Computed values

| formula | space group | functional | shear modulus [GPa] | Young's modulus [GPa] | Poisson ratio | density [g/cm³] | hydrostatic bulk modulus [GPa] | universal anisotropy index | measured |
|---|---|---|---|---|---|---|---|---|---|
| perovskite CaZrS3 | Pnma | r²SCAN | 40.8 | 104 | 0.27 | 3.39 | 73.5 | 0.43 | - |
| monoclinic Y6Rh2AuTe3 | C2/m | r²SCAN+rVV10 | 30.5 | 79.8 | 0.31 | 6.84 | 68.4 | 1.2 | - |
| Ho$_2$CoGa$_8$ | P4/mmm | r²SCAN | 53.6 | 134 | 0.25 | 8.19 | 88.1 | 0.06 | - |
| TiTaCrRh | P4mm | r²SCAN | 71.0 | 192 | 0.35 | 10.9 | 218 | 0.79 | - |
| W2TeSe3 | Pm | r²SCAN+rVV10 | 27.7 | 69.1 | 0.25 | 8.87 | 28.6 | 7.9 | - |
| manganese(II) metaphosphate | C2/c | r²SCAN+U | 38.8 | 99.7 | 0.28 | 3.24 | 75.4 | 0.98 | MnP2O6 (amorphous): density 2.92 g/cm³ (melt-quenched glass) |
| C8H10BLiO10 | P-1 | r²SCAN+rVV10 | 5.8 | 15.0 | 0.30 | 1.64 | 11.9 | 2.3 | - |
| MnIr6Al5 | Cmmm | r²SCAN | 133 | 338 | 0.27 | 13.7 | 246 | 0.07 | - |
| CsTi$_3$O(PO$_4$)(P$_2$O$_7$)$_2$ | Cm | r²SCAN | 42.9 | 112 | 0.31 | 3.01 | 93.1 | 0.79 | - |
| ZrFe$_6$Ga$_6$ | Immm | r²SCAN | 77.8 | 196 | 0.26 | 7.75 | 137 | 0.36 | - |
| La$_5$AgGa$_4$ | P4/mmm | r²SCAN | 25.9 | 67.3 | 0.30 | 6.65 | 55.2 | 0.89 | - |
| Y$_2$IrGa$_3$ | Cm | r²SCAN | 45.7 | 119 | 0.30 | 8.13 | 95.1 | 0.54 | - |
| Sc$_2$TiZnO | P4/mmm | r²SCAN | 67.9 | 171 | 0.26 | 4.69 | 117 | 0.45 | - |
| Ba$_2$Pb | Pnma | r²SCAN | 10.8 | 27.6 | 0.27 | 5.88 | 19.6 | 0.52 | - |
| HfZrAu$_2$Ga$_2$ | P$\bar{6}$m2 | r²SCAN | 72.5 | 186 | 0.28 | 12.1 | 139 | 0.17 | - |
| BiFeO4 | Cmmm | r²SCAN+U | 81.4 | 212 | 0.30 | 7.53 | 173 | 1.6 | - |
| bismuth trioxide | P2$_1$/c | r²SCAN | 26.0 | 63.2 | 0.22 | 9.17 | 34.4 | 1.0 | Bi2O3 (alpha, monoclinic, P21/c): bulk modulus 85.4 GPa (powder, 300 K, high-pressure synchrotron XRD); Bi2O3 (α (bismite), P21/c): density 9.371 g/cm³ (298 K, X-ray density); Bi2O3 (β (tetragonal)): Young's modulus 90 GPa (490 nm film on fused quartz, (021) oriented, nanoindentation) |
| LaRh$_2$Zn$_2$ | I4/mmm | r²SCAN | 26.0 | 72.2 | 0.39 | 8.57 | 110 | 0.95 | - |
| LaCu2Ga2 | I4/mmm | r²SCAN | 37.8 | 99.5 | 0.32 | 7.33 | 90.4 | 1.6 | - |
| SrMgAl | Imma | r²SCAN | 27.4 | 66.1 | 0.20 | 2.85 | 37.2 | 0.14 | - |
| Sr$_3$Pd$_4$Bi$_2$Sb$_2$ | P$\bar{3}$m1 | r²SCAN+rVV10 | 24.7 | 65.6 | 0.33 | 8.07 | 59.7 | 0.31 | - |
| ScV2B6 | P6/mmm | r²SCAN | 229 | 510 | 0.11 | 4.60 | 210 | 0.48 | - |
| ScHfAl$_6$ | P4/mmm | r²SCAN | 75.7 | 183 | 0.21 | 4.74 | 103 | 0.00 | - |
| YScPdAu | Amm2 | r²SCAN | 27.2 | 74.5 | 0.37 | 8.54 | 93.2 | 0.61 | - |